DFT results

Calculations on CoGe2PtSi2 [R-3m] with SevenNet-l3i5 (machine-learned potential) yield a bulk modulus of 119 GPa.
Calculations on F2HfN2Zr [P-4m2] with PBEsol yield a formation energy of -2.45 eV/atom.
With PBEsol, we obtain for Nb2Si [P-3m1] a volume of 17.2 Å³/atom.
Calculations on AlMg [P2/m] with MEAM (force field) yield a volume of 19.8 Å³/atom.
With LDA, we obtain for Au3BiCu3Sn5 [P3m1] (+2.4% biaxial strain parallel to (0001), zero out-of-plane strain) a density of states within about 0.4 eV of the Fermi level of 0.380 states/eV per atom.
Calculations on CrPS4 [C2/m] (-2.25% biaxial strain in the (001) plane) with LDA (remark: doubtful) yield a hole mass (harmonic mean over directions) of 0.944 m_e.
Calculations on BaHf3O6 [P4/mmm] (on the lattice of BaTi3O6) with RPBE yield a density of states within about 0.2 eV of the Fermi level of 0.452 states/eV per atom.
In experiments on LiZn (Fd-3m), the volume is 15.14 Å³/atom (diffraction). Calculations on LiZn [Pm-3m] with PET-OMat-S (machine-learned potential) yield a volume of 14.7 Å³/atom.
Calculations on CdZn2O3 [Imm2] with GLLB-SC yield a computed smallest direct gap of 1.418 eV.
Calculations on ordered Cd0.5Zn0.5O [R3m] (under biaxial strain of +0.5% in the (0001) plane) with PBEsol yield an energy relative to the unstrained cell of 0.277 meV/atom and a mean in-plane stress, positive in tension of 0.781 GPa.
With r2SCAN, we obtain for Al2InN4Sc [P2/m] a volume of 10.1 Å³/atom.
Calculations on CdZn2S2Se [I-4m2] (+1% uniaxial strain along [100]) with PBEsol yield a lattice constant c of 16.84 Å, a density of 4.831 g/cm³, a mean distance to the nearest neighbour of 2.390 Å, a shortest distance from Zn to its first shell of neighbours of 2.345 Å, a longest distance from Zn to its first shell of neighbours of 2.439 Å and a mean transverse strain of -0.319 %.
With PBE, we obtain for NiPtSi2Zr [I-4m2] a bulk modulus of 174 GPa.
With r2SCAN, we obtain for MgMn7O8 [Cm] a largest spin moment on one atom of 4.420 μB.
Calculations on Ti2TaNbW4 [P2/m] (+1.5% uniaxial strain along [100], other dimensions held) with PBE yield a density of states within about 0.2 eV of the Fermi level of 1.138 states/eV per atom.
Calculations on CuNb [P-6m2] with r2SCAN yield a computed band gap of 0.00 eV.
Calculations on Ta2NbC3 [I4/mmm] (+4.5% shear strain between [100] and [001]) with LDA yield a density of states within about 0.2 eV of the Fermi level of 0.290 states/eV per atom.
With PBE, we obtain for LaLuAl2O6 [P-3m1] a volume of 12.5 Å³/atom.
With r2SCAN, we obtain for HfO9Sr3TiZr [Amm2] a lattice constant a of 4.065 Å, a lattice constant b of 5.732 Å, a lattice constant c of 17.25 Å, a density of 5.987 g/cm³, a mean distance to the nearest neighbour of 2.135 Å and a shortest distance from Ti to its first shell of neighbours of 1.937 Å.
With GFN1-xTB (tight binding), we obtain for GeSi2 [I-4m2] (remark: without LO-TO splitting) a highest zone-center phonon of 433 cm-1.
With rev-vdW-DF2, we obtain for GeSe [Cmcm] a hole mass (harmonic mean over directions) of 0.112 m_e.
With PBE, we obtain for MnFe2Ni9 [P-3m1] (+3% biaxial strain in the (0001) plane) a volume of 11.7 Å³/atom.
With PBE, we obtain for AsF6Rb [R-3] (-0.8% [0001] uniaxial strain) a lattice constant a of 5.676 Å, a density of 3.175 g/cm³, a mean distance to the nearest neighbour of 1.926 Å, a shortest distance from Rb to its first shell of neighbours of 2.975 Å and a longest distance from Rb to its first shell of neighbours of 2.975 Å.
With PBEsol, we obtain for a two-dimensional crystal of Cl18Hg3Pb2Si an electron affinity of 6.09 eV.